CsYZnTe$_{2}$Se (Cmcm) by r2SCAN+rVV10 → field gradient Vzz (Zn) -3.00 ×10²¹ V/m², field gradient's asymmetry (Zn) 0.05, quadrupole coupling size (Zn) 8.86 MHz, highest NQR line (Zn) 2.66 MHz, field gradient Vzz (Te) 22.0 ×10²¹ V/m², field gradient's asymmetry (Te) 0.13
MgAg$_{8}$ (I4/mmm) by r²SCAN → electrons per atom (filled shells, Ag 4d) 9.9, band centre from the Fermi level (filled shells, Ag 4d) -4.89 eV
RaMg$_{2}$RuH$_{8}$ (P4$_{2}$/mmc) by r²SCAN → electrons per atom (filled shells, Ru 4d) 7.8, band centre from the valence band top (filled shells, Ru 4d) -1.14 eV, electrons per atom (filled shells, H 1s) 1.4, band centre from the valence band top (filled shells, H 1s) -2.88 eV
Lu6UO12 (R-3) by HSE06 → computed band gap 3.6 eV
ZnGa$_{6}$Sn (P4/mmm) by r²SCAN → width of hyperbolic range 0.00 eV, mean interband ε2 from 800 to 2500 nm 79
LaPdAu4 (F-43m) by r²SCAN → plasma frequency 4.35 eV, rms Fermi velocity 4.83 ×10⁵ m/s, resistivity times mean free path 14.3 ×10⁻¹⁶ Ω m²
HfZrAu6 (Pmm2) by r²SCAN → mean Bader basin volume (Hf) 12.8 Å³, mean Bader basin volume (Zr) 12.9 Å³, mean Bader basin volume (Au) 19.9 Å³
SmNiIn (P$\bar{6}$2m) by r²SCAN → resistivity times mean free path along worst axis 20.9 ×10⁻¹⁶ Ω m²
Ca2HgSb (Amm2) by r2SCAN+rVV10 → mean Bader charge (Ca) 1.40 e, mean Bader charge (Hg) -1.23 e, mean Bader charge (Sb) -1.57 e
LiCuCo3O8 (C2/m) by r2SCAN+U → nearest neighbours (Co–O) 1.85 Å, nearest neighbours (Cu–O) 1.86 Å, nearest neighbours (Li–O) 2.11 Å
C$_{2}$H$_{12}$Br$_{4}$HgN$_{6}$ (C2/c) by HSE06 → computed least direct gap 4.04 eV, computed band gap with spin-orbit coupling 3.95 eV, computed least direct gap with spin-orbit coupling 3.95 eV
Pb$_{2}$B$_{2}$S$_{5}$ (P4$_{1}$2$_{1}$2) by r²SCAN → hole mass (in the ab plane) 1.1 m_e, hole mass (along c) 5.5 m_e
LiIn$_{2}$SnBr$_{5}$ (Cmc2$_{1}$) by r2SCAN+rVV10 → volume 30 Å³ per atom
Sr$_{2}$RhCu$_{2}$ (Immm) by r²SCAN → plasma frequency 3.94 eV, rms Fermi velocity 5.55 ×10⁵ m/s, resistivity times mean free path 18.3 ×10⁻¹⁶ Ω m², lowest plasma frequency 2.68 eV, highest plasma frequency 5.28 eV, resistivity times mean free path along best axis 10.7 ×10⁻¹⁶ Ω m²
FeTi$_{2}$O$_{5}$ (Cmcm) by r2SCAN+U → Neel temperature 15 K, mean field temperature 54 K, Curie Weiss temperature -45 K; vs experiment: Néel temperature 41.8 K (with Fe and Ti partly mixed on their sites, by muon-spin rotation, on single crystals)
MgAg$_{6}$Zn (P$\bar{6}$m2) by r²SCAN → states at the Fermi level per eV per atom of its element (Ag 4d) 0.031, states at the Fermi level per eV per atom of its element (Zn 3d) 0.004